DFT results

- Sc4Y (No. 87): DFT (LDA) atomic volume 23.8 Å³ per atom
- BaMg2PNO8 (P3): DFT (LDA) atomic volume 13.8 Å³ per atom
- NbZn (No. 129): DFT-HSE06 atomic volume 17.0 Å³ per atom
- Al2AsGa4P5 (No. 1): DFT-r2SCAN atomic volume 20.7 Å³ per atom
- MgO3V (No. 63): DFT-PBEsol atomic volume 13.9 Å³ per atom; vs lab value: MgO3V (Cmmm): volume 13.88 Å³/atom (diffraction)
- Ca5Pb3Zn (No. 193): PET-OMAD-S (machine-learned potential) atomic volume 28.8 Å³ per atom
- BaCd2 (No. 74): r²SCAN+rVV10+SOC atomic volume 30.9 Å³ per atom
- trirutile-type F6GeLi2: DFT-r2SCAN atomic volume 10.1 Å³ per atom; vs lab value: F6GeLi2 (P321): volume 10.48 Å³/atom (diffraction)
- Ba4HfO8Zr (No. 65): DFT-PBEsol atomic volume 16.6 Å³ per atom
- HfPt16Zr (No. 12): GFN1-xTB (tight binding) atomic volume 18.1 Å³ per atom
- F4NaV (No. 14): DFT-PBEsol atomic volume 13.1 Å³ per atom
- PtRh5 (No. 123): DFT-PBEsol atomic volume 13.9 Å³ per atom
- CoNi3Cu3 (Cm): DFT-r2SCAN atomic volume 11.0 Å³ per atom
- NaO (No. 187): DFT-r2SCAN atomic volume 12.4 Å³ per atom; vs lab value: NaO (P-62m): volume 12.40 Å³/atom (diffraction)
- Ta6Cr5Mn (Immm): r²SCAN+rVV10 atomic volume 14.4 Å³ per atom
- Cu6Pd5Pt (No. 65): DFT-PBEsol atomic volume 13.0 Å³ per atom
- Sb2Sc2Se3Te3 (No. 8): PET-OMAD-S+D3(BJ) (machine-learned potential) atomic volume 25.5 Å³ per atom
- Co3Hf12Pt (No. 202): DFT-r2SCAN atomic volume 18.7 Å³ per atom
- La2PdRh (No. 6): TM atomic volume 24.0 Å³ per atom
- Fe2Ti3W (No. 123): MACE-MPA-0 (machine-learned potential) atomic volume 14.1 Å³ per atom
- Al3Nb2Ru (No. 194): MACE-MPA-0 (machine-learned potential) atomic volume 15.9 Å³ per atom
- RbLiH2Cl4 (I222): DFT-HSE06 atomic volume 24.0 Å³ per atom
- Cd3MgS2Se2 (No. 12): DFT-PBEsol atomic volume 20.6 Å³ per atom
- V4Cr3Mo2 (Cm): DFT-r2SCAN atomic volume 13.1 Å³ per atom